Computed values

PBEsol run on orthorhombic AgIn₂NiSb₂ [F222, No. 22] (remark: doubtful: it relaxed to a cell whose proportions differ from the given one's by over 8%) finished: density of states within about 0.4 eV of the Fermi level = 0.461 states/eV per atom, highest zone-centre vibration of the computed cell = 171.3 cm⁻¹
SCAN run on tetragonal Be₂SnPbSb₄ [I4̄, No. 82] finished: density of states within about 0.4 eV of the Fermi level = 0.110 states/eV per atom, energy of mixing from BeSnSb2 and BePbSb2 in the I-42d structure = 0.526 meV/atom
r2SCAN run on TaGa2Co [F222] finished: density of states within about 0.4 eV of the Fermi level = 0.658 states/eV per atom, highest zone-centre vibration of the computed cell = 267.1 cm⁻¹
HSEsol+SOC run on monoclinic HfReSn₂S₈ [C2/m, No. 12] finished: density of states within about 0.4 eV of the Fermi level = 0.267 states/eV per atom
vdW-DF-C09 run on Cu3Au-type TiPt₃ finished: density of states within about 0.4 eV of the Fermi level = 0.707 states/eV per atom
OFR2 run on Ta2MoN3 [P-62c] finished: density of states within about 0.4 eV of the Fermi level = 0.388 states/eV per atom
SOGGA run on cubic W₃V [Fm3̄m, No. 225] finished: density of states within about 0.4 eV of the Fermi level = 0.441 states/eV per atom
r2SCAN run on hexagonal Nb₂CuAg₃ [P6̄m2, No. 187] finished: density of states within about 0.4 eV of the Fermi level = 0.360 states/eV per atom, highest zone-centre vibration of the computed cell = 227.6 cm⁻¹, energy of mixing from NbCu2 and NbAg2 in the P6/mmm structure = 39.40 meV/atom
PBEsol run on FeB-type titanium monoboride finished: density of states within about 0.4 eV of the Fermi level = 0.541 states/eV per atom
r2SCAN-L run on HfMoN2 [P-6] finished: density of states within about 0.4 eV of the Fermi level = 0.213 states/eV per atom
rev-vdW-DF2 run on tetragonal ZrNb₂N₃ [P4/nmm, No. 129] finished: density of states within about 0.4 eV of the Fermi level = 0.417 states/eV per atom
optB88-vdW run on rhombohedral Sc₆TaO₁₂ [R3̄, No. 148] (remark: doubtful: the average over energy may be far from the value at the Fermi level itself, and can even change the other way) finished: density of states within about 0.4 eV of the Fermi level = 0.597 states/eV per atom
HSE06 run on monoclinic scandium monogermanide [P2₁/m, No. 11] finished: density of states within about 0.4 eV of the Fermi level = 0.387 states/eV per atom, highest zone-centre vibration of the computed cell = 272.7 cm⁻¹
MS-B86bl run on orthorhombic W₂TiMoSe₈ [Pmm2, No. 25] finished: density of states within about 0.4 eV of the Fermi level = 0.320 states/eV per atom
HSE03 run on Ti4Co7Ni [P2/m], at 5 GPa finished: density of states within about 0.4 eV of the Fermi level = 0.953 states/eV per atom
r2SCAN run on Ga5AlN2Sb4 [P3m1] finished: density of states within about 0.4 eV of the Fermi level = 0.132 states/eV per atom
r2SCAN run on tetragonal YScTe [P4/nmm, No. 129] finished: density of states within about 0.4 eV of the Fermi level = 0.797 states/eV per atom
r2SCAN run on orthorhombic YSc₃As₃S [Amm2, No. 38] finished: density of states within about 0.4 eV of the Fermi level = 0.248 states/eV per atom, highest zone-centre vibration of the computed cell = 281.8 cm⁻¹, energy of mixing from Sc4As3S and Y4As3S in the Cmmm structure = 13.06 meV/atom
MVS run on tetragonal Co₂Pt₈ZnCd [I4/mmm, No. 139], at 5 GPa finished: density of states within about 0.4 eV of the Fermi level = 0.631 states/eV per atom, spin polarisation near the Fermi level = -47.02 %, largest spin moment on one atom = 2.242 μB
r2SCAN run on tetragonal dicobalt boride [I4/mcm, No. 140] finished: density of states within about 0.4 eV of the Fermi level = 0.647 states/eV per atom, spin polarisation near the Fermi level = -60.08 %, highest zone-centre vibration of the computed cell = 529.3 cm⁻¹, largest spin moment on one atom = 1.437 μB [expt.: ordered moment 0.76 μB (tetragonal I4/mcm, for Co, magnetization)]
PBEsol+U run on paramontroseite vanadium dioxide [Pnma, No. 62], +2.4% biaxial strain in the (010) plane finished: density of states within about 0.4 eV of the Fermi level = 0.113 states/eV per atom, spin polarisation near the Fermi level = 99.97 %, largest spin moment on one atom = 1.089 μB
PBEsol+SOC run on tetragonal MgMnSi [P4/nmm, No. 129] finished: density of states within about 0.4 eV of the Fermi level = 0.561 states/eV per atom, largest spin moment on one atom = 1.950 μB, largest orbital moment on one atom, in size = 0.024 μB
r2SCAN+D3(BJ) run on monoclinic TaNbPt₂S₆Se₂ [Cm, No. 8], -4.5% biaxial strain in the (001) plane finished: density of states within about 0.4 eV of the Fermi level = 0.342 states/eV per atom, energy relative to the unstrained cell = 29.48 meV/atom, mean in-plane stress, positive in tension = -5.816 GPa
r2SCAN run on monoclinic ZrRh₅ [P2/m, No. 10] finished: density of states within about 0.4 eV of the Fermi level = 1.034 states/eV per atom
LDA run on monoclinic La₂YFe₃Si₆ [C2/m, No. 12], +1.12% shear strain between [100] and [010] finished: density of states within about 0.4 eV of the Fermi level = 0.752 states/eV per atom
r2SCAN run on orthorhombic V₄Pd [Fmmm, No. 69] finished: density of states within about 0.4 eV of the Fermi level = 1.231 states/eV per atom
r2SCAN run on monoclinic Zr₈AgAuIn₂ [C2/m, No. 12] finished: density of states within about 0.4 eV of the Fermi level = 0.862 states/eV per atom, highest zone-centre vibration of the computed cell = 215.4 cm⁻¹, energy of mixing from Zr4AgIn and Zr4AuIn in the Cmmm structure = 0.487 meV/atom
PBEsol+SOC run on orthorhombic CrAu₂ [Fmmm, No. 69] finished: density of states within about 0.4 eV of the Fermi level = 0.557 states/eV per atom, largest spin moment on one atom = 3.329 μB, largest orbital moment on one atom, in size = 0.005 μB
PBEsol+SOC run on tetragonal LaMn₂AlGaC [P4mm, No. 99] finished: density of states within about 0.4 eV of the Fermi level = 0.748 states/eV per atom, largest spin moment on one atom = 1.201 μB, largest orbital moment on one atom, in size = 0.015 μB
PBEsol run on hexagonal Ti₃ZnN₂ [P6₃/mmc, No. 194] finished: density of states within about 0.4 eV of the Fermi level = 0.492 states/eV per atom, shear modulus (Hill average) = 117.3 GPa, Young's modulus (Hill average) = 288.3 GPa, elastic constant C11 = 360.9 GPa, elastic constant C12 = 81.57 GPa, elastic constant C13 = 109.9 GPa
r2SCAN+rVV10 run on tetragonal Ti₄NiPd [P4/mmm, No. 123] finished: density of states within about 0.4 eV of the Fermi level = 0.755 states/eV per atom
HSE06 run on orthorhombic HfVPt₂ [Imma, No. 74] finished: density of states within about 0.4 eV of the Fermi level = 0.545 states/eV per atom, highest zone-centre vibration of the computed cell = 253.7 cm⁻¹